First-principles data

Na₂VO₃ (C2/c) by HSE06 -> computed smallest direct band-gap energy E_g,dir 3.02 eV
Ca₂Mn₃O₈ (C2/m) by r2SCAN -> crystallographic density D_x 4.16 g/cm³, energy above the lowest-energy combination of other phases -43 meV atom⁻¹, cohesive energy 5.34 eV atom⁻¹
AgIn2PSe2 (I-4m2) by TASK -> computed energy difference ΔE_g between the smallest direct and fundamental band gaps in TASK 0.00 eV
Cu₂ZnGeTeS₃ (Cm) by r2SCAN -> formation energy -0.4 eV atom⁻¹
LiNiNbO4 (P4122), temperature: 300 by Boltzmann equation in r2SCAN+U (remark: without scattering by spins) -> r2SCAN+U direction-averaged lattice thermal conductivity κ_L at 300 K 4.80 W/mK, minimum over directions of the lattice thermal conductivity κ_l at 300 K from Boltzmann transport using r2SCAN with a Hubbard U correction 4.58 W/mK, ratio of maximum to minimum directional lattice thermal conductivity at 300 K from the Boltzmann transport equation with r2SCAN+U 1.12
InSnBr₃ (R3c) by HSE06 -> computed smallest direct band-gap energy E_g,dir 3.29 eV, computed band gap in the presence of spin-orbit coupling 3.08 eV, crystallographic density D_x 3.80 g/cm³, energy above the lowest-energy combination of other phases 16 meV atom⁻¹
(0001) Bi₆MgO₁₂ surface (R3̄) by r2SCAN (remark: perhaps lowered by a distortion) -> surface energy σ 0.2 J/m^2
Th₂In (I4/mcm) by r2SCAN -> formation energy -0.3 eV atom⁻¹
MgBeSe₂ (I4̄2d) by r2SCAN -> formation energy -1.2 eV atom⁻¹
Ba2YFeO5 (P21/c) by r2SCAN+U -> shear modulus G 41 GPa, Young's modulus 106 GPa
NaMn3Cl8 (C2/m) by r2SCAN+rVV10 -> crystallographic density D_x 2.87 g/cm³, energy above the lowest-energy combination of other phases 21 meV atom⁻¹, cohesive energy 3.46 eV atom⁻¹
NaVO₂ (R3̄m) by r2SCAN (remark: the magnetic order is undecided) -> largest atom-resolved magnetic moment 1.46 μB, magnetization 0.00 T; vs experiment: NaVO2 (C2/m): ordered moment 0.98 μB (powder, for V)
SrCu5P2 (Immm) by r2SCAN -> λ⟨ω²⟩ (r2SCAN, with any SOC correction) 154 meV², logarithmic average phonon frequency ω_log 15.3 meV
BaZrN2 (P4/nmm) by optB86b-vdW -> volume 18 Å³ per atom
Ti3SnO8 (P2) by Boltzmann equation in the hybrid HSE06 -> proportion of κ_lat carried by interband phonon tunnelling at 300 K in HSE06 8.57 %, highest-to-lowest directional ratio of lattice thermal conductivity κ_l at 300 K obtained by solving the BTE with HSE06 1.69, lattice thermal conductivity along the least conductive direction at 300 K (BTE, HSE06) 5.37 W/mK, HSE06 average phonon linewidth-to-frequency ratio at 300 K 2.3 %, average κ_L at 300 K (HSE06, BTE) 7.43 W/mK
CsTeSe₃ (P2₁/c) by r2SCAN+rVV10 -> r2SCAN phonon thermal conductivity in the a direction at 300 K from Boltzmann transport theory 0.58 W/mK, phonon thermal conductivity along b at 300 K from r²SCAN Boltzmann transport calculations 0.57 W/mK, κ_L,c(300 K) from DFT (r2SCAN) + phonon BTE 0.47 W/mK, phonon MFP at 50% of cumulative κ_L at 300 K from the Boltzmann transport equation with r2SCAN 13.6 nm, r2SCAN-BTE orientationally averaged lattice thermal conductivity at 300 K in the isotopically pure limit 0.55 W/mK, Γ_4ph/Γ_total of heat-carrying phonons at 300 K (r2SCAN, BTE) 8.7 %
(301) AgZnInTe₃ surface (C222₁) by r2SCAN+rVV10 -> surface energy σ 0.4 J/m^2
AuPb₃ (I4̄2m) by Ziman's formula (on r2SCAN's electron-phonon coupling, with PBEsol's spin-orbit correction) -> relative increase in electron-phonon resistivity with temperature at 300 K in r²SCAN (spin-orbit correction included, if any) 0.336 % per K
Mg₃WN₄ (Pmn2₁), temperature: 300, grain: 20, mass of: W, mass: 24.3 by Boltzmann equation in r2SCAN, with W's mass set to 24.3 -> average lattice thermal conductivity at 300 K for a grain size of 20 nm (BTE, r2SCAN, atomic mass of one element modified) 9.72 W/mK
SmNi₄P₂ (P4₂/mnm) by r2SCAN (remark: 4f moments left out) -> total magnetic moment per atom 0.0 μ_B/atom
Zr₃TiO₈ (I4̄2m) by r2SCAN+rVV10 -> volume 11 Å³ per atom
CdAl₄As₄Se (R3m) by r2SCAN+rVV10 -> total magnetic moment per atom 0.0 μ_B/atom
MgNiP (Pnma) by r2SCAN, at 300 K with vibrations -> V(300 K) from r2SCAN with phonon contributions 13.65 Å³ per atom
ZnScGaO₄ (P4₁22) by r2SCAN -> formation energy -2.6 eV atom⁻¹
Zr₃S (P4₂/n) by r2SCAN -> minimum directional plasma frequency 1.56 eV, largest plasma energy ħω_p along any direction 1.61 eV, plasma frequency ω_p along a 1.56 eV, intraband plasma frequency for b-axis polarisation 1.56 eV, intraband plasma frequency for c-axis polarisation 1.61 eV, rms Fermi velocity 1.74 10⁵ m/s
Sc₅Sb₄S (R3̄m) by r2SCAN+rVV10 -> shear modulus G 46 GPa, Young's modulus 114 GPa
LiN2 (P63/mmc) by r2SCAN+rVV10 -> crystallographic density D_x 2.04 g/cm³, energy above the lowest-energy combination of other phases -36 meV atom⁻¹, cohesive energy 4.07 eV atom⁻¹, total density of states (TDOS) at E_F 0.28 per eV per atom
CaGeO₃ (I4₁/a) by HSE06 -> total magnetic moment per atom 0.0 μ_B/atom
Na2FeAlSi4O12 (C2), (110) surface by r2SCAN+U -> surface energy σ 0.9 J/m^2
Ti4MoCo3 (P4/mmm) by r2SCAN+DMFT at 600 K with a fixed double counting, paramagnetic, with an assumed rate for phonons (remark: with mostly assumed scattering) -> ρ(T = 600 K) calculated within DMFT 50 micro-ohm cm, thermopower at 600 K from DMFT -6.1 μV K⁻¹
Ta₇Ni₆ (R3̄m) by isotropic Eliashberg theory in r2SCAN -> superconducting T_c within the isotropic approximation to Eliashberg theory 0.9 K
CdZnSi₂P₄ (I4̄), temperature: 300, grain: 20 by PBEsol -> lattice thermal conductivity along the most conductive direction at 300 K from the Boltzmann transport equation with PBEsol 15.52 W/mK, average lattice thermal conductivity of the isotopically pure crystal at 300 K (BTE, PBEsol) 15.48 W/mK, four-phonon scattering fraction for heat-carrying phonons at 300 K (BTE, PBEsol) 8.3 %, thermal-conductivity-weighted median phonon mean free path Λ_50 at 300 K (Boltzmann transport, PBEsol) 436.2 nm, a-axis lattice thermal conductivity at 300 K (BTE, PBEsol) 15.52 W/mK, κ_L along b at 300 K (BTE, PBEsol) 15.52 W/mK